Q: What does PBEsol give for SrLuCuS3 in Cmcm (+3% biaxial strain in the (001) plane, other dimensions held)?
A: The calculated bandgap energy is 1.30 eV.

Q: What does LDA give for trigonal Al2NP in No. 156 (under biaxial strain of +1.2% in the (10-10) plane)?
A: The calculated bandgap energy is 0.00 eV.

Q: What does SCAN give for monoclinic In3GaN4 in No. 8?
A: The calculated bandgap energy is 0.27 eV.

Task: estimate the HSE06 result for trigonal In2Ga2SSe3 in No. 156 (uniaxial strain ε = -2% along [11-20]).
Answer: calculated bandgap energy 1.38 eV

Q: What does r²SCANh give for SrMgHfPbO6 in Pmm2?
A: The calculated bandgap energy is 2.55 eV.

Task: estimate the GW (G₀W₀@PBE) result for HfTiO4 in I-4m2.
Answer: calculated bandgap energy 4.02 eV
Measurements on HfTiO4 (orthorhombic, Pbcn) find an optical gap of 3.42 eV (film, as deposited, indirect allowed transition, XPS Hf:Ti 0.48:0.52, optical absorption).

Task: estimate the HSE03 result for CuAu-ordered copper indium sulfide in No. 115 (uniaxial strain ε = -2% along [100]).
Answer: calculated bandgap energy 0.96 eV
Experiment gives unstrained CuInS2 (chalcopyrite, I-42d) a band gap of 1.53 eV (300 K).

Q: What does HSE06 give for trigonal GeSi2 in No. 164 (-3.6% equibiaxial strain in (0001), other strain components zero)?
A: The calculated bandgap energy is 0.60 eV.

Q: What does LDA give for orthorhombic InGaAsSb in No. 25 (uniaxial strain ε = -1.2% along [100])?
A: The calculated bandgap energy is 0.00 eV.

Task: estimate the LDA result for Ge3Si in P3m1 (-1.5% biaxial strain in the (0001) plane).
Answer: calculated bandgap energy 0.25 eV

Q: What does PBEsol give for tetragonal Mg2ZnCdO4 in No. 115 (uniaxial strain ε = -1% along [110])?
A: The calculated bandgap energy is 1.29 eV.

Q: What does HSE06+D3(BJ)-ATM give for tetragonal HfZrO4 (HZO) in No. 119?
A: The calculated bandgap energy is 5.71 eV.

Q: What does r²SCAN+rVV10 give for tetragonal Ca4AlBi in No. 99?
A: The calculated bandgap energy is 0.00 eV.

Task: estimate the HSE06@PBE result for trigonal InGaN2 in No. 156 (uniaxial strain ε = +0.75% along [1-100]).
Answer: calculated bandgap energy 1.32 eV
When In0.5Ga0.5N (alloy, wurtzite, P63mc) is measured, the band gap is 1.75 eV (film, 295 K, optical absorption).

Task: estimate the revTPSS result for tetragonal Pb2CoZnSe4 in No. 123.
Answer: calculated bandgap energy 0.00 eV

Task: estimate the PBEsol result for orthorhombic Cs2CdSnBr5Cl in No. 38.
Answer: calculated bandgap energy 0.47 eV